Simulation summary

ZnAlMoO4 (R3m) was studied in r2SCAN, where its volume equals 10.2 Å3/atom.

Within r2SCAN, ScHf4N4 (C2/m) is found to have a volume of 12.8 Å3/atom.

Within HSE06, Gd2TiO5 (C2/c) is found to have a volume of 12.9 Å3/atom.

Within r2SCAN, Sc2MnRh (Fm-3m) is found to have a volume of 18.0 Å3/atom.

Within r2SCAN, CoNi2 (P-3m1) is found to have a volume of 10.6 Å3/atom.

Li2Ta2Mo3Si2N10 (R3m) was studied in PBEsol, where its volume equals 10.1 Å3/atom.

SrTa2O6 (P-31m) was studied in HSE06, where its volume equals 14.5 Å3/atom. As measured, SrTa2O6 (Pnma) has a volume of 13.12 Å³/atom (diffraction).

BaLaPd4GeSi3 (P4/mbm) was studied in r2SCAN, where its volume equals 19.9 Å3/atom.

BaPt2Sn (Pmmn) was studied in r2SCAN, where its volume equals 26.0 Å3/atom.

Within r²SCAN+U, La5Mo2O12 (C2) is found to have a volume of 15.5 Å3/atom.

Nd3Cu2Sc(SO4)4(TeO3)4 (P1) was studied in r²SCAN+U, where its volume equals 13.8 Å3/atom.

Within r²SCAN+D3, Sr6C (Pnma) is found to have a volume of 45.7 Å3/atom.